| crystal | symmetry | case | functional | remark | result | experiment |
|---|---|---|---|---|---|---|
| PtLaSbO₆ | P312, #149 | - | vdW-DF-cx | - | volume 14.2 Å³ per atom | - |
| ordered chalcopyrite zinc tin phosphide | - | -1.5% uniaxial strain along [110] | DFT-r2SCAN | - | lowest optical phonon at the zone centre (negative if imaginary) 85.52 cm⁻¹; mean lattice thermal conductivity at 300 K 39.16 W/(m K); lattice thermal conductivity across the c axis at 300 K 38.34 W/(m K); lattice thermal conductivity along the c axis at 300 K 40.80 W/(m K); mean lattice thermal conductivity at 300 K with a single isotope of each element 45.25 W/(m K) | unstrained ZnSnP2 (I-42d): thermal conductivity = 4.2 W/(m K) (polycrystal, 300 K, flash thermal diffusivity) |
| BiSnIn₂Pd | P3m1, #156 | on the lattice of CuIn2SnBi | DFT-PBEsol | - | density of states within about 0.2 eV of the Fermi level 0.427 states/eV per atom | - |
| ZnMg₃SeTe₃ | Cm, #8 | - | DFT-r2SCAN | - | energy of formation -1.00 eV per atom | - |
| Hf2Nb2CN3 | P-3m1 | - | WC | - | volume 11.2 Å³ per atom | - |
| Zn₄Mg₄S₇Se | P3m1, #156 | - | r2SCAN+SOC | - | volume 21.5 Å³ per atom | - |
| MnCoCaGe₂ | I-4m2, #119 | - | DFT-PBEsol | - | density of states within about 0.2 eV of the Fermi level 0.506 states/eV per atom; spin polarisation near the Fermi level -21.10 %; largest spin moment on one atom 2.394 μB | - |
| Ti₂GeO | R3m, #160 | - | WC | - | energy of formation -1.50 eV per atom | - |
| Cd₄MgTe₂Se₃ | P1, #1 | - | PET-OMat-S (machine-learned potential) | - | bulk modulus 40 GPa | - |
| In₂Pt₆N | Fm-3m, #225 | - | SOGGA | without LO-TO splitting | top optical phonon 423 cm⁻¹ | - |
| NbSnS₃Se | P3m1, #156 | - | r2SCAN+rVV10 | - | energy of formation -0.82 eV per atom | - |
| barium hafnium sulfide (BaHfS₃) | Cmmm, #65 | - | TASK | - | hole mass (harmonic mean over directions) 0.709 m_e | - |